Computed values

## MgSr2Si2O7 (P2_1/c, #14)
r2SCAN results
cell volume per atom: 13.6 Å3/atom
experimental value: MgSr2Si2O7 (P-421m): volume = 13.81 Å³/atom (293 K, diffraction)

## Sn4Ag3CaBa2 (P-4m2, #115)
r2SCAN results
width of the hyperbolic frequency range: 0.00 eV
mean ε2 over 800–2500 nm (interband only, no Drude term): 23